First-principles data

Within r2SCAN, CeRh2Si (#63) (remark: the magnetic order is undecided) is found to have a largest atomic magnetic moment of 0.78 μB, a magnetization of 0.00 T, an absolute value of the spin polarization at EF of 0.0 % and an energetic preference for ferromagnetism over the lowest-lying alternative ordering of -2 meV per magnetic atom. Within r2SCAN+rVV10, NaNi2GeO6 (#1) (remark: the magnetic order is undecided) is found to have a largest atomic magnetic moment of 0.80 μB, a magnetization of 0.00 T and an energetic preference for ferromagnetism over the lowest-lying alternative ordering of -1 meV per magnetic atom. Within r2SCAN, CaEu(CO3)2 (#31) (remark: the magnetic order is undecided) is found to have a largest atomic magnetic moment of 6.77 μB, a magnetization of 0.68 T and an energetic preference for ferromagnetism over the lowest-lying alternative ordering of 0.0 meV per magnetic atom. MnOs2O6 (P312) was studied in r2SCAN+U, where its largest atomic magnetic moment equals 3.87 μB, its magnetization equals 0.59 T, its absolute value of the spin polarization at EF equals 27 % and its energetic preference for ferromagnetism over the lowest-lying alternative ordering equals 23 meV per magnetic atom. Ni2Ru (Immm) was studied in PBE, where its largest atomic magnetic moment equals 0.37 μB, its magnetization equals 0.30 T, its absolute value of the spin polarization at EF equals 20 % and its energetic preference for ferromagnetism over the lowest-lying alternative ordering equals 3 meV per magnetic atom. In the lab, Sr2FeO4 (I4/mmm) shows an ordered moment of 3.5 μB (for Fe, the largest in a cycloid that falls to 1.9 μB, at 1.8 K, by neutron diffraction, on a powder). Ruddlesden-Popper Sr2FeO4 was studied in r2SCAN+rVV10 (remark: the magnetic order is undecided), where its largest atomic magnetic moment equals 3.11 μB, its magnetization equals 0.49 T, its absolute value of the spin polarization at EF equals 34 % and its energetic preference for ferromagnetism over the lowest-lying alternative ordering equals 1 meV per magnetic atom. Within r2SCAN, Ce2FeAl6 (#225) is found to have a largest atomic magnetic moment of 2.15 μB, a magnetization of 0.03 T and an absolute value of the spin polarization at EF of 58 %. Sr6Mn3O11 (#71) was studied in r2SCAN+U, where its largest atomic magnetic moment equals 3.15 μB, its magnetization equals 0.00 T and its energetic preference for ferromagnetism over the lowest-lying alternative ordering equals -50 meV per magnetic atom. Experimentally, Mn2CrO4 (spinel) has a saturation moment per atom of 0.154 μB. Within r2SCAN+U, Mn2CrO4 (Fd-3m) is found to have a largest atomic magnetic moment of 4.17 μB, a magnetization of 0.30 T and an energetic preference for ferromagnetism over the lowest-lying alternative ordering of -23 meV per magnetic atom. Within r2SCAN, Mn2RuAl2 (#139) is found to have a largest atomic magnetic moment of 3.58 μB, a magnetization of 0.00 T, an absolute value of the spin polarization at EF of 0.0 % and an energetic preference for ferromagnetism over the lowest-lying alternative ordering of -27 meV per magnetic atom. Within r2SCAN+rVV10, Na2NiCo2S4 (#12) is found to have a largest atomic magnetic moment of 2.05 μB, a magnetization of 0.00 T and an energetic preference for ferromagnetism over the lowest-lying alternative ordering of -154 meV per magnetic atom. Mn4Fe5Co (#99) was studied in r2SCAN, where its largest atomic magnetic moment equals 3.70 μB. LiCa3Fe2N3 (#66) was studied in r2SCAN, where its largest atomic magnetic moment equals 2.31 μB, its magnetization equals 0.00 T and its energetic preference for ferromagnetism over the lowest-lying alternative ordering equals -207 meV per magnetic atom. Within r2SCAN, GdAuCd (P-62m) is found to have a largest atomic magnetic moment of 7.16 μB, a magnetization of 1.27 T, an absolute value of the spin polarization at EF of 1 % and an energetic preference for ferromagnetism over the lowest-lying alternative ordering of 9 meV per magnetic atom. Within r2SCAN+U, FeGeO3(OH) (Pmn21) is found to have a largest atomic magnetic moment of 3.96 μB, a magnetization of 0.00 T and an energetic preference for ferromagnetism over the lowest-lying alternative ordering of -55 meV per magnetic atom. Mo2S3 (#11) was studied in r2SCAN (remark: the magnetic order is undecided), where its largest atomic magnetic moment equals 0.09 μB, its magnetization equals 0.02 T, its absolute value of the spin polarization at EF equals 30 % and its energetic preference for ferromagnetism over the lowest-lying alternative ordering equals 4 meV per magnetic atom.